## HfZrNb2Sn2 (space group Fmm2)
optPBE-vdW results
volume: 21.4 Å3/atom

## Al2CoTi (space group P4/mmm, No. 123), neutral cobalt-on-titanium antisite defect, 32-atom cell
MVS results
near-Fermi-level density of states (DOS, window half-width ≈ 0.4 eV): 0.680 states/eV per atom
spin polarisation near the Fermi level: -15.71 %
M_tot per cell: 6.338 μB
max. atomic spin moment m_s: 1.896 μB

## Pt4S5Te3 (space group Pm, No. 6), 2D sheet, 2 layers
r2SCAN+D3(BJ) results
remark: doubtful
vacuum work function: 4.52 eV

## RbP2H3O6 (space group P-1)
HSE results
calculated largest gap near E_F: 7.432 eV
calculated energy gap between occupied and unoccupied states: 7.432 eV

## CsLiI2 (space group P4/nmm), (100) surface, 11.0 Å film
GGA-PBEsol results
calculated band gap: 3.94 eV

## RhNb4Ti4(100) slab (space group I4/mmm, No. 139), 9.6 Å film
SG4 results
calculated band gap: 0.00 eV

## Ga2In4P5As (space group Pm, No. 6), neutral missing gallium atom (next to 4 P), 24-atom cell
PBEsol+SOC results
remark: doubtful: the moment doesn't fit the electron count, so bands are partly filled on this k-mesh
M_tot per cell: 1.279 μB
max. atomic spin moment m_s: 0.209 μB
maximum absolute site-resolved orbital moment m_orb: 0.001 μB

## AlV5 (space group Cmmm, No. 65)
vdW-DF2 results
near-Fermi-level density of states (DOS, window half-width ≈ 0.4 eV): 1.232 states/eV per atom

## zinc-blende BeSe (space group F-43m), Pt substituting for Be, 1 in 27
r²SCAN results
lattice constant a: 5.190 Å
mean distance between the dopant and its 4 nearest neighbours: 2.449 Å
relative change in mean atomic volume: 1.291 %

## Au5Cu (space group Cmmm)
EAM (force field) results
volume: 15.8 Å3/atom

## mercuric oxide (HgO) (space group P3_221, No. 154)
DD-r2SCANH results
calculated largest gap near E_F: 3.144 eV
calculated energy gap between occupied and unoccupied states: 3.144 eV
measured: HgO (Pnma): band gap = 2.19 eV (powder, photoconductivity)

## LiNa3Cs2As2 (space group Pm, No. 6), magnesium on the sodium site (next to 3 As, 1 Li and 2 Na), 1 in 12
GGA-PBEsol results
energy of substitution: 0.20 eV

## MoWS2Se2 (space group P-6m2, No. 187), vanadium on the tungsten site (next to 6 S), 1 in 6
r²SCAN results
remark: doubtful
calculated largest gap near E_F: 0.419 eV
measured: MoWS2Se2 (alloy, P63/mmc): optical gap = 1.74 eV (nanostructure, UV-Vis absorbance)

## Nb3Si2 (space group P4/mbm)
GGA-PBEsol results
near-Fermi-level density of states (DOS, window half-width ≈ 0.4 eV): 0.596 states/eV per atom

## Nb5S4(101) slab (space group I4/m, No. 87), 9.3 Å film
r2SCAN+SOC results
near-Fermi-level density of states (DOS, window half-width ≈ 0.2 eV): 0.586 states/eV per atom

## L12 NiFe3 (space group Pm-3m, No. 221)
r²SCAN results
near-Fermi-level density of states (DOS, window half-width ≈ 0.2 eV): 0.959 states/eV per atom
mean Fermi speed: 3.054 10⁵ m/s
spin polarisation near the Fermi level: -74.20 %
max. atomic spin moment m_s: 2.719 μB